Simulation summary

AlCo2Y2 (space group Immm, orthorhombic) was studied in r2SCAN, where its energy of formation equals -0.27 eV per atom.
GaSe2 (space group P-1, triclinic) was studied in DD-RSH-CAM with spin-orbit coupling, where its calculated excess of the least direct gap over the band gap by DD-RSH-CAM equals 0.02 eV.
SnHgRb2Te4 (100) (space group I-42m, tetragonal) was studied in r2SCAN, where its surface energy equals 0.19 J/m².
FeSr3O6 (space group P2_1/c, monoclinic) was studied in HSE06, where its calculated band gap equals 0.54 eV.
Within r2SCAN, Y5Sb4 (space group I4/m, tetragonal) is found to have a density of 5.39 g/cm³, an energy above competing phases of 119 meV/atom, a cohesive energy of 4.57 eV/atom and a states at Fermi level of 0.32 per eV per atom.
Within r2SCAN, ZnCd2S3 (space group Cmc2_1, orthorhombic) is found to have a shear modulus of 22 GPa and a Young's modulus of 59 GPa.
Within r2SCAN, Cu3NdBa2O6 (space group P4/mmm, tetragonal) (remark: 4f moments left out) is found to have a net moment of 0.00 μB per atom.
InRuLa3 (space group Pm-3m, cubic) was studied in derived from r2SCAN and from the RPA on formation and cohesion (on r2SCAN's orbitals), where its disagreement between the RPA's formation energy and the functional's equals 0.311 eV per atom.
Sr2O2F2 (space group C2/m, monoclinic) was studied in r2SCAN, where its density equals 4.38 g/cm³, its energy above competing phases equals 22 meV/atom and its cohesive energy equals 4.98 eV/atom.
InCd2AgS4 (010) (space group Cm, monoclinic) was studied in r2SCAN+rVV10, where its surface energy equals 0.53 J/m².
O3-ScNaO2 was studied in r2SCAN, where its bulk modulus equals 115 GPa.
Au3HfTe4 (space group P-43m) was studied in r2SCAN+rVV10, where its mass that the first step takes up as O2 equals 1.3 %.
Within r2SCAN+rVV10, GaFe2CuTe4 (space group I-42m, tetragonal) is found to have a shear modulus of 20 GPa and a Young's modulus of 53 GPa.
Pt2MnTi (space group P4/mmm, tetragonal) was studied in r2SCAN, where its bulk modulus equals 190 GPa.
Na2ZnO2 (space group P21/c) was studied in r2SCAN, where its electronic permittivity by r2SCAN equals 3.27.
aluminate sodalite Al6Ca4O12Te was studied in r2SCAN, where its bulk modulus equals 93 GPa.
Within r2SCAN, VGe2 (11-21) (space group P6_222, hexagonal) is found to have a surface energy of 1.22 J/m².
K2TaCl6 (space group I4/mmm) was studied in r2SCAN, where its volume equals 27.4 Å³ per atom. In the lab, K2TaCl6 (Fm-3m) shows a volume of 27.72 Å³/atom (293 K, diffraction).
Pt2NiCo (space group P4/mmm, tetragonal) was studied in r2SCAN, where its volume equals 13.2 Å³ per atom.
Ag3Na3Sb2 (space group R-3m, rhombohedral) was studied in r2SCAN+rVV10, where its bulk modulus equals 31 GPa.
CuGd3O6 (space group P-1, triclinic) was studied in r2SCAN, where its net moment equals 0.00 μB per atom.
NiCaC2 (space group Amm2, orthorhombic) (double counting: fixed, bands: pbesol, kelvin: 600) was studied in PBEsol+DMFT at 600 K with a fixed double counting, paramagnetic, where its paramagnet's gap by DMFT equals 0.0 eV, its mass enhancement by DMFT equals 1.16, its electronic heat capacity coefficient γ by DMFT, per formula unit equals 1.3 mJ/(mol K²), its lasting local moment by DMFT equals 0.02 μB and its instantaneous local moment by DMFT equals 1.006 μB.
RuZnLaBaO6 (space group P1, triclinic) was studied in r2SCAN, where its shear modulus equals 59 GPa and its Young's modulus equals 156 GPa.
Within r2SCAN, Ti2V3C4 (space group C2/m) is found to have a bulk modulus of 230 GPa.
Rb2Ba6Sb5HO (space group I4/mcm) was studied in diffusion Monte Carlo on cohesion (with LDA's fixed nodes, against r2SCAN), where its correction by diffusion Monte Carlo to the cohesive energy equals -0.13 eV per atom.
Within r2SCAN, Mg3Ag7Hg2 (space group P4/mmm) is found to have a calculated band gap of 0.00 eV.
Within HSE06, BaSr2P2O8 (space group R-3m, rhombohedral) is found to have a calculated band gap of 7.33 eV.
Within r2SCAN, tetragonal InLiO2 is found to have a density of 5.86 g/cm³, an energy above competing phases of -42 meV/atom and a cohesive energy of 4.36 eV/atom.
Al2GaN3 (space group Cmc2_1, orthorhombic) was studied in r2SCAN, where its volume equals 10.7 Å³ per atom.
Within PBEsol, LaScGe (space group I4/mmm) is found to have a bulk modulus of 63 GPa.
Within r2SCAN, ordered Mg2.75Cd2.25Ni (space group Cmmm, orthorhombic) is found to have a density of 5.65 g/cm³, an energy above competing phases of 26 meV/atom, a cohesive energy of 2.06 eV/atom and a states at Fermi level of 0.36 per eV per atom.
Within r2SCAN, Ni2Fe5 (space group I4/mmm, tetragonal) is found to have a density of 8.21 g/cm³, an energy above competing phases of 46 meV/atom, a cohesive energy of 4.69 eV/atom and a states at Fermi level of 0.83 per eV per atom.